revTPSS run on GeSnO4 in Cmmm, (100) surface, 13.1 Å film finished: ionization potential = 8.0 eV
HSE06@PBE run on rutile-type SiO₂, neutral native O interstitial, 24-atom supercell finished: calculated widest gap near the Fermi level = 7.911 eV, calculated gap between filled and empty levels = 7.911 eV [lab value: undoped SiO2 (P42/mnm): optical gap 8.75 eV (single crystal, 290 K, optical absorption threshold)]
SCAN run on Cu2InAlO4 in R-3m, neutral Li interstitial, 32-atom cell, from the pure elements (remark: doubtful: it includes the strain energy of another functional's geometry) finished: formation energy = 0.4 eV
HSE06 run on ordered ZnS₀.₅Se₀.₅ in R3m finished: calculated smallest direct gap = 2.709 eV
PBEsol run on Ge₃Si₂C in P3m1 finished: volume = 18 Å³/atom
PBEsol run on Al₂GaIn₂P₅(112̄0) surface in R3m, 4.0 Å thick finished: ionization potential = 5.7 eV
PBE run on SrCuP in P63/mmc, neutral Cu interstitial, 24-atom cell, from the pure elements (remark: doubtful: it includes the strain energy of another functional's geometry) finished: formation energy = 2.9 eV
HSE06 run on GaAs in P3m1, neutral Ga vacancy, 36-atom cell finished: net spin moment of the cell = 1 μB, largest spin moment on one atom = 0.125 μB
PBEsol run on Sn₄Pd(1 1 0) surface in Ccce, 8.4 Å thick finished: density of states within about 0.2 eV of the Fermi level = 0.450 states/eV per atom
LDA run on AlAgLi₂N₂(1 0 0) surface in Pmn2₁, 8.0 Å thick (remark: doubtful: the cells may differ in a second way, such as a distortion that only some of them made, so their differences needn't come from the stated change) finished: electron affinity = 2.5 eV
PBEsol run on TiNbGe2 in Cmmm, (010) surface, 9.4 Å film finished: mean distance to the nearest neighbour = 2.605 Å, distance between the film's outermost nuclei = 7.021 Å, shortest distance between two atoms = 2.585 Å
HSE06 run on AlN in F-43m, (110) surface, 7.8 Å film finished: calculated smallest direct gap = 3.894 eV [lab value: AlN (F-43m): smallest direct gap 5.93 eV (film, spectroscopic ellipsometry)]
r²SCAN run on ordered Sc₀.₅In₀.₅N in R3̄m, neutral Sc on the In site, 28-atom simulation cell, with respect to the elemental phases (remark: doubtful: it includes the strain energy of another functional's geometry) finished: formation energy = -4.4 eV
PBE run on B3 AlAs, neutral Al on the As site, 32-atom supercell finished: largest spin moment on one atom = 0.179 μB
PBE+D3(BJ) run on rhombohedral SbI3 in R-3 finished: density = 5.169 g/cm³, mean distance to the nearest neighbour = 3.017 Å, lattice constant a = 7.389 Å, lattice constant c = 20.48 Å, mean distance from Sb to its 6 nearest neighbours = 3.033 Å [lab value: density 4.92 g/cm³ (rhombohedral, 298 K), a = 7.466 Å (BiI3 type)]
PBEsol run on YLaSi in I4/mmm finished: lowest optical phonon at the zone centre (negative if imaginary) = 55.60 cm⁻¹